{"formula": "tetragonal hafnium diantimonide (HfSb2)", "sg": "I4/mcm", "case": "(101) facet, 9.0 Å film", "xc": "optPBE-vdW", "remark": "doubtful: it includes the strain energy of another functional's geometry", "surface energy γ [J/m2]": 0.77}
{"formula": "monoclinic Ga2AlNP2", "sg": "Cm", "xc": "DFT (PBEsol)", "cell parameter a [angstrom]": 12.28, "lattice parameter b [angstrom]": 3.619, "length of lattice vector c [angstrom]": 10.16}
{"formula": "tetragonal SrPdSb", "sg": "I41md", "case": "neutral Sr monovacancy (V_{Sr}), 30-atom cell", "xc": "HSE06 hybrid DFT", "N(E) within ~0.4 eV of E_F [states/eV per atom]": 0.418}
{"formula": "Ag2Cr3TaS8", "sg": "R-3m", "case": "neutral Cr vacancy, 28-atom cell", "xc": "r2SCAN meta-GGA", "average outward displacement of the defect's nearest neighbors [angstrom]": 0.116, "largest host-atom relaxation distance [angstrom]": 0.254}
{"formula": "MAX-phase Ti2GaC (10-10) surface", "case": "5.3 Å film", "xc": "DFT (PBEsol)", "work function φ [eV]": 4.37}
{"formula": "zinc-blende titanium(IV) carbide", "sg": "F-43m", "case": "neutral interstitial Cu atom (Cu_{i}), 54-atom cell", "xc": "DFT (PBEsol)", "remark": "doubtful", "calculated widest DOS gap near the Fermi level E_F [eV]": 0.339}
{"formula": "tetragonal BaVNiAs2 (100) surface", "sg": "I-4m2", "case": "5.9 Å film", "xc": "DFT (PBEsol)", "work function φ [eV]": 3.52}
{"formula": "monoclinic Ba8Pt3Pd2", "sg": "C2/m", "xc": "DFT (PBEsol)", "lowest optical-branch frequency at the BZ center (negative for an imaginary mode) [cm⁻¹]": 27.98}
{"formula": "purple gold (AuAl2)", "case": "Ta replacing Al (Ta_{Al}), 1 in 32", "xc": "DFT (PBEsol)", "remark": "doubtful", "substitutional energy [eV]": 1.83}
{"formula": "rhombohedral V2Mo3", "sg": "R-3m", "case": "neutral Mo monovacancy (v_{Mo}) (next to 2 Mo and 6 V), 35-atom cell, Mo-rich", "xc": "r2SCAN meta-GGA", "energy of formation [eV]": 4.03}
{"formula": "orthorhombic Pd13Au3", "sg": "Amm2", "case": "Fe replacing Pd (Fe_{Pd}) (site 1 of 7), 1 in 26", "xc": "DFT (PBEsol)", "remark": "doubtful", "net magnetic moment of the simulation cell (spin only) [μB]": 8.164}
{"formula": "trigonal Li6SnSi2F18", "sg": "P3", "xc": "PBEsol+D3", "remark": "doubtful: it includes the strain energy of another functional's geometry", "excess enthalpy over a mechanical mixture of P321 Li2SnF6 and P321 Li2SiF6 [meV per atom]": 2.990}
{"formula": "tetragonal Ti4MnRh3 (110) surface", "sg": "P4/mmm", "case": "10.5 Å film", "xc": "r2SCAN meta-GGA", "surface energy γ [J/m2]": 2.22}
{"formula": "tetragonal Sc2Ir5B2Si", "sg": "P4/mbm", "case": "neutral antisite Sc on the Ir sublattice (Sc_{Ir}) (4-fold site), 40-atom cell", "xc": "optB88-vdW", "N(E) within ~0.4 eV of E_F [states/eV per atom]": 0.288}
{"formula": "tetragonal NpRh2Ge2 (100) surface", "sg": "I4/mmm", "case": "4.0 Å film", "xc": "r2SCAN meta-GGA", "magnetic moment [μ_B/atom]": 0.78}
{"formula": "cubic ScVF6", "sg": "Fm-3m", "case": "neutral antisite Sc on the vanadium sublattice (Sc_{V}), 32-atom cell", "xc": "r2SCAN+rVV10", "net magnetic moment of the simulation cell (spin only) [μB]": 6, "largest local magnetic moment (spin contribution) [μB]": 1.637}
{"formula": "trigonal Mg3Ir2ZnSi2", "sg": "P3m1", "case": "Cd replacing Mg (Cd_{Mg}) (next to 4 Ir, 4 Mg and 3 Si), 1 in 12", "xc": "r2SCAN meta-GGA", "N(E) within ~0.4 eV of E_F [states/eV per atom]": 0.231}
{"formula": "monoclinic Tb2Mo3Si4 (010) surface", "sg": "P21/c", "case": "3.4 Å film", "xc": "DFT (PBEsol)", "calculated bandgap energy [eV]": 0.00, "experiment": "bulk Tb2Mo3Si4 (P21/c): band gap = 0 eV (a metal, no gap)"}
{"formula": "orthorhombic iron disilicide (FeSi2)", "sg": "Cmce", "case": "Nb replacing Fe (Nb_{Fe}) (site 2 of 2), 1 in 16", "xc": "r2SCAN meta-GGA", "calculated widest DOS gap near the Fermi level E_F [eV]": 0.312, "calculated energy gap between occupied and unoccupied states [eV]": 0.312, "experiment": "undoped FeSi2 (β, Cmce): band gap = 0.85 eV (direct)"}
{"formula": "hexagonal Mg3Y3Pt2Al", "sg": "P-62m", "xc": "mBEEF", "remark": "doubtful: it includes the strain energy of another functional's geometry", "ΔH_f [eV atom⁻¹]": -0.77}
{"formula": "Sr3Sc2Cu2O5Se2", "sg": "I4/mmm", "case": "neutral Cu vacancy, 28-atom cell", "xc": "HSE06 hybrid DFT", "calculated widest DOS gap near the Fermi level E_F [eV]": 2.993, "calculated energy gap between occupied and unoccupied states [eV]": 0.000, "experiment": "undoped Sr3Sc2Cu2O5Se2 (I4/mmm): band gap = 2.9 eV"}
{"formula": "tetragonal HfPt2Si2", "sg": "I4/mmm", "xc": "PET-MAD-S 1.6 (machine-learned potential)", "remark": "without LO-TO splitting", "top zone-centre optical mode [cm⁻¹]": 573}
{"formula": "stannite Cu2ZnSiTe4", "sg": "I-42m", "case": "C substituting for Si, 1 in 5", "xc": "HSE06 hybrid DFT", "remark": "doubtful", "calculated widest DOS gap near the Fermi level E_F [eV]": 0.880, "experiment": "undoped Cu2ZnSiTe4 (tetragonal, I-42m): band gap = 1.47 eV"}
{"formula": "rhombohedral Ca3Pd2", "sg": "R-3", "case": "La replacing Ca (La_{Ca}) (14-fold site), 1 in 18", "xc": "r2SCAN+SOC", "remark": "doubtful: it includes the strain energy of another functional's geometry", "substitutional energy [eV]": -0.21}
{"formula": "La8Bi3Te4Se", "sg": "R-3m", "case": "W substituting for Bi, 1 in 6", "xc": "r2SCAN meta-GGA", "N(E) within ~0.4 eV of E_F [states/eV per atom]": 0.510}
{"formula": "tetragonal LaNi2BiAs", "sg": "P4/nmm", "xc": "v2-sregTM", "remark": "doubtful", "N(E) within ~0.2 eV of E_F [states/eV per atom]": 0.457}
{"formula": "orthorhombic ZnSiSbAs", "sg": "I212121", "xc": "HSE06 hybrid DFT", "density [g/cm^3]": 4.907, "average nearest-neighbor distance ⟨d_NN⟩ [angstrom]": 2.467, "cell parameter a [angstrom]": 5.826, "lattice parameter b [angstrom]": 5.889, "length of lattice vector c [angstrom]": 11.45, "average distance from Zn to its 4 nearest neighbors [angstrom]": 2.563}
{"formula": "cubic MgGa3 (111) surface", "sg": "Pm-3m", "case": "7.2 Å film", "xc": "WC", "calculated bandgap energy [eV]": 0.00}
{"formula": "rhombohedral KBiSeTe (11-20) surface", "sg": "R3m", "case": "10.9 Å film", "xc": "HISS+SOC", "E_vac − E_CBM [eV]": 3.63}
{"formula": "thortveitite-type Ca2As2O7", "sg": "C2/m", "xc": "HISS", "calculated smallest valence-to-conduction band gap at the same k-point [eV]": 6.848}
{"formula": "PtIn2", "sg": "Fm-3m", "case": "Sn substituting for Pt, 25% Sn", "xc": "r2SCAN meta-GGA", "N(E) within ~0.4 eV of E_F [states/eV per atom]": 0.302}
{"formula": "CdZn2Te3", "sg": "Cm", "xc": "r2SCAN meta-GGA", "cell parameter a [angstrom]": 7.674, "lattice parameter b [angstrom]": 13.27, "length of lattice vector c [angstrom]": 4.409}